First-principles data

formula  space group  system  functional  remark  result  experimental value
Nb2MoGa2  P4/mbm  -  r²SCAN  -  electronic DOS in a window of about ±0.2 eV centered on the Fermi energy 0.329 states/eV per atom  -
rhombohedral InAlO3  R3c  (11-20) surface plane, 10.3-Å-thick slab  SOGGA  -  calculated band gap E_g 1.91 eV  -
monoclinic NbW3Mo6  P21/m  (010) surface plane, 4.4-Å-thick slab  HSE12s  -  electronic DOS in a window of about ±0.2 eV centered on the Fermi energy 0.894 states/eV per atom  -
ZrZn3  P63/mmc  -  M06-SX  -  electronic DOS in a window of about ±0.4 eV centered on the Fermi energy 0.276 states/eV per atom  -
In2Ga6As6BiP  Pm  -  WC  doubtful: it includes the strain energy of another functional's geometry  enthalpy of formation -0.20 eV per atom  -
CoCuAl2  Fm-3m  Ni substituting for Cu, 1 in 8  BEEF-vdW  -  ΔE_sub -1.01 eV  -
trigonal KBiS2  P-3m1  (10-10) surface plane, 14.0-Å-thick slab  sX-LDA  -  calculated direct band gap 2.047 eV  bulk KBiS2 (alloy, Fm-3m): band gap 1.23 eV (diffuse reflectance)
orthorhombic Cd4HgS4Se  Imm2  (010) surface plane, 8.3-Å-thick slab  PET-MAD-S 1.6 (machine-learned potential)  -  E_surf 0.38 J/m^2  -